With SevenNet-l3i5 (machine-learned potential), we obtain for the strontium zirconium niobium oxide Sr2ZrNbO6 (P4/mmm) a min. optical phonon freq. at Γ (imag. as negative) of -128.7 cm⁻¹. Calculations on a sheet of hafnium vanadium selenide Hf3VSe8 with PET-OMat-S (machine-learned potential) yield a formation energy of -1.14 eV/atom. Calculations on LiSbSe2 (Cm) (-1.5% (001) biaxial strain) with DFT-LDA yield a computed band gap of 0.00 eV. With r2SCAN meta-GGA, we obtain for InAlNSb (Cm) a DOS within ~0.2 eV of EF of 0.269 states/eV per atom and an average band velocity magnitude at EF of 5.299 10⁵ m/s. Calculations on the magnesium zinc oxide Mg3Zn4O7 (Cm) (Cm atomic arrangement with 43% mixed pairs) with PBE0@PBE yield a computed band gap of 4.04 eV. Calculations on the hafnium zirconium nitride HfZrN2 (P-6m2) (uniaxially strained by +1.6% along [1-100]) with DFT (PBEsol) yield a computed band gap of 0.00 eV. With DFT (PBE), we obtain for Cu2NiSe3 (P-6m2) a net spin moment of 0.10 μB per atom. Calculations on B3 BeS with DFT (PBE) (remark: without LO-TO splitting) yield a highest phonon wavenumber at q = 0 (without LO–TO splitting) of 561 cm⁻¹. Calculations on the Fe-Co-Ni compound Fe3Co3Ni2 (Pmmm) (pressure: 6 GPa) with DFT (PBEsol) yield a DOS within ~0.2 eV of EF of 1.016 states/eV per atom, a spin polarization around the Fermi energy of -33.09 % and a largest atomic spin magnetic moment of 2.486 μ_B. Calculations on TiAs (Fm-3m) with DFT (PBE) yield an elastic stiffness c44 of 39.72 GPa, a VRH Poisson's ratio of 0.272, a polycrystalline P-wave velocity of 5.864 km s⁻¹, a polycrystalline transverse sound velocity of 3.281 km s⁻¹ and a Debye temperature (elastic) of 418.6 K. Calculations on Sr2HfTiO6 (I4/m) with r2SCAN meta-GGA (remark: doubtful: it includes the strain energy of another functional's geometry) yield a formation energy of -3.60 eV/atom. Calculations on orthorhombic PtSi (Pnma) with DFT (PBE) yield a lattice constant a of 5.657 Å, a b of 3.636 Å, a lattice parameter c of 5.978 Å, a density of 12.06 g/cm^3, a mean nearest-neighbour distance of 2.437 Å and a d_min(Pt–any atom) of 2.437 Å. In experiments on it, a = 5.61, b = 3.6, c = 5.95 Å (powder, X-ray diffraction, on the paper's own axes) and the density is 12.394 g/cm³ (MnP type, X-ray density). Calculations on K2CaZrO4 (F-43m) with DFT (PBE) yield a formation energy of -2.28 eV/atom. With vdW-DF-cx, we obtain for the niobium nitride NbN (Fm-3m) an average band velocity magnitude at EF of 8.737 10⁵ m/s, a Hill-averaged shear modulus GH of 132.6 GPa, a modulus of elasticity (Hill average) of 349.9 GPa, an elastic stiffness c11 of 693.7 GPa, an elastic stiffness c12 of 136.8 GPa and an elastic stiffness c44 of 76.63 GPa. Measurements on it find a shear modulus of 165 GPa (Voigt average of elastic constants measured by neutron scattering), a Young's modulus of 360 GPa (cubic, 298 K), a C11 of 608 GPa (295 K, neutron scattering), a C12 of 134 GPa (295 K, neutron scattering) and a C44 of 117 GPa (295 K, neutron scattering). With r2SCAN meta-GGA, we obtain for BiTl2SbTe4 (C2/m) (remark: doubtful: it includes the strain energy of another functional's geometry) a formation energy of -0.29 eV/atom. Calculations on a sheet of tungsten telluride WTe2 (at the lattice parameters of SnTe2) with HSEsol yield a computed band gap of 0.00 eV.